LaLuO3 (lanthanum lutetium oxide) (Pnma, no. 62) | r²SCAN | a-axis length: 6.009 Å | b lattice parameter: 8.372 Å | c: 5.818 Å
CoTeBr (C2/m, no. 12), atomically thin sheet, 5-layer stack | rVV10 | electron affinity χ: 4.73 eV
BaCaZn (P4/mmm), (110) surface, 8.2 Å film | r²SCAN | calculated E_gap: 0.00 eV
Ti-V compound TiV5 (C2/m, no. 12), (110) facet, 14.5 Å thick layer | MEAM (force field) | surface energy σ: 2.41 J m⁻²
barium copper chromium telluride (BaCuCrTe3) (P2_1/m, no. 11), (010) facet, 6.3 Å thick layer | r²SCAN | surface energy σ: 0.52 J m⁻²
ordered Ga0.5Al0.5Sb (C222, no. 21), neutral point defect Ga_{i}, 24 atoms per supercell, pure elements as reference | r²SCAN | formation enthalpy: 2.10 eV
potassium lithium thorium sulfide (K2Li2ThS4) (C2/m, no. 12), (010) facet, 4.1 Å thick layer | r²SCAN | electron affinity χ: 1.76 eV
CdSnO3 (cadmium metastannate) (R3c, no. 161), (11-20) facet, 11.1 Å thick layer | HISS+SOC | calculated E_gap: 3.12 eV; vs measured: bulk CdSnO3 (Pnma): band gap = 3.0 eV (powder)
(11-20)-oriented ordered Mg0.4Cd0.6S surface (R-3m, no. 166), 7.5 Å thick layer | PBEsol | electron affinity χ: 4.46 eV
yttrium carbide (Y4C5) (Pbam, no. 55), point defect Hf_{Y} (5-fold site), on 1 of 16 sublattice sites | PBEsol | substitution energy E_sub: -0.61 eV
Ag-Cu-In compound Ag2CuIn4 (C2/m, no. 12), (001) facet, 10.5 Å thick layer | HSE03 (remark: doubtful) | density of states within about 0.2 eV of the Fermi energy: 0.375 states/eV per atom
Mn-Al compound Mn4Al3 (I4/mmm, no. 139), (001) facet, 10.4 Å thick layer | HSE06 | calculated E_gap: 0.00 eV
Co2AgAl (P-6m2) | LDA (remark: doubtful: it includes the strain energy of another functional's geometry) | formation enthalpy: 0.14 eV per atom
Ti3CS (Cmcm, no. 63) | r²SCAN | a-axis length: 3.180 Å | b lattice parameter: 10.31 Å | c: 7.874 Å
Mo-Ir-Pt-Al compound Mo12Ir2PtAl (Pmm2, no. 25), neutral point defect H_{i}, periodic cell with 32 atoms | r²SCAN | density of states within about 0.4 eV of the Fermi energy: 0.802 states/eV per atom
ordered BaMo0.5W2.5Se3 (Pm, no. 6) | optPBE-vdW (remark: doubtful) | density of states within about 0.4 eV of the Fermi energy: 0.409 states/eV per atom
PuCl3 (plutonium trichloride) (P6_3/m, no. 176), (0001) facet, 6.2 Å thick layer | MVS (remark: doubtful) | density of states within about 0.2 eV of the Fermi energy: 0.468 states/eV per atom | degree of spin polarisation around EF: 100 %
tantalum niobium tungsten carbide (Ta2NbWC2) (P3m1, no. 156), neutral point defect V_{Ta} (site 1 of 2), 24 atoms per supercell, pure elements as reference | r²SCAN | formation enthalpy: 5.18 eV
Zr3Ag5 (P4/mmm) | EAM (force field) (remark: doubtful: it relaxed to a cell whose proportions differ from the given one's by over 8%) | average volume per atom: 19.7 Å^3/atom
niobium manganese phosphide (NbMn4P2) (P4_2/mnm, no. 136) | HISS | calculated E_gap: 0.00 eV
strontium copper silicide (SrCu2Si2) (I4/mmm, no. 139), point defect Pt_{Cu}, on 1 of 10 sublattice sites | r²SCAN | a-axis length: 4.191 Å | c: 9.893 Å | average nearest-neighbor distance at the 4-coordinate dopant site: 2.433 Å | volumetric strain based on volume per atom: 0.781 %
Ti6C5F (C2/m, no. 12) | r²SCAN | a-axis length: 5.364 Å | b lattice parameter: 9.259 Å | c: 5.344 Å
Mg-Ru-Pd-Sn compound Mg3RuPd2Sn3 (P-62m, no. 189), (10-10) facet, 6.6 Å thick layer | PET-MAD-S 1.6 (machine-learned potential) | surface energy σ: 1.18 J m⁻²
δ′-strontium metasilicate (P2_1/c, no. 14), point defect Ga_{Si} (site 1 of 2), on 1 of 8 sublattice sites | HSE06 | a-axis length: 7.524 Å | b lattice parameter: 6.101 Å | c: 13.62 Å | average nearest-neighbor distance at the 4-coordinate dopant site: 1.840 Å | volumetric strain based on volume per atom: 1.504 %